Simulation summary

formula	symmetry	case	functional	remark	result	lab value
MgTiF6	Fm-3m	-	TM	-	computed electronic band gap 4.64 eV	-
Ga2AlSb2As	Imm2	-	SevenNet-0 (machine-learned potential)	-	E_form -0.24 eV per atom	-
hcp ruthenium	P6_3/mmc	-	r²SCAN	-	volume per atom 13.5 Å3/atom	volume 13.55 Å³/atom (diffraction)
RbO	Immm	-	PET-OMAD-S (machine-learned potential)	-	modulus of rigidity (Hill average) 7.96 GPa; Young's modulus E in the Hill approximation 21.79 GPa; Poisson's ratio (Voigt–Reuss–Hill average) 0.369; polycrystalline longitudinal elastic wave velocity v_l 3.142 km/s; aggregate shear-wave velocity V_S 1.431 km/s; Debye temperature Θ_D from the average sound velocity 172.2 K	-
VCo3Al2	P4/mmm	+2.4% uniaxial strain along [001], other dimensions held	PBEsol	-	magnetic moment per atom 0.36 μB per atom	-
tetragonal GaCuPt2	I4/mmm	-	OFR2	-	electronic DOS in a window of about ±0.2 eV centered on the Fermi energy 0.253 states/eV per atom; average v_F 9.559 10⁵ m/s	-
tetragonal ordered Co2NiAl0.5In2.5	I4/mmm	-	PBEsol	-	bulk modulus K 154 GPa	-
rhombohedral In2YCsBr6	R3	-	HISS	-	computed electronic band gap 4.20 eV	-
MgPd2Ga	P4/mmm	-	PET-OMat-S (machine-learned potential)	-	minimum optical phonon frequency ω_min at the Γ point (imaginary modes negative) 105.5 cm^-1	-
monoclinic ordered K3AgI0.5Br1.5	C2	-	WC	doubtful: it includes the strain energy of another functional's geometry	E_form -1.07 eV per atom	-
hexagonal scandium antimonide	P6_3/mmc	-	LDA	-	electronic DOS in a window of about ±0.2 eV centered on the Fermi energy 0.251 states/eV per atom; average v_F 5.106 10⁵ m/s	-
InNbS4	P2/c	-	MACE-MPA-0+D3(BJ) (machine-learned potential)	-	modulus of rigidity (Hill average) 28.26 GPa; Young's modulus E in the Hill approximation 75.17 GPa; frequency of the highest optical mode at Γ in the computed cell 359.1 cm^-1; Poisson's ratio (Voigt–Reuss–Hill average) 0.330; polycrystalline longitudinal elastic wave velocity v_l 4.973 km/s; aggregate shear-wave velocity V_S 2.504 km/s	-
tetragonal Mo2W5Ta	I4/mmm	-	PET-OMat-S (machine-learned potential)	-	volume per atom 16.3 Å3/atom	-
monoclinic ordered Mg0.5Zn0.25Cd0.25Te	Pm	-1.2% isotropic strain within the (001) plane	B1WC	-	computed electronic band gap 2.40 eV	-
tetragonal SnSi5C6	P-4m2	-	PBEsol	-	modulus of rigidity (Hill average) 159.1 GPa; Young's modulus E in the Hill approximation 379.1 GPa; single-crystal elastic constant C11 456.3 GPa; single-crystal elastic constant C12 29.35 GPa; single-crystal elastic constant C13 131.6 GPa	-
rhombohedral Ba3SeO6	R-3	-	HSE06+BSE	-	E_b^exc of the direct-exciton ground state 1.094 eV; refractive index at 589 nm including excitonic effects 2.041	-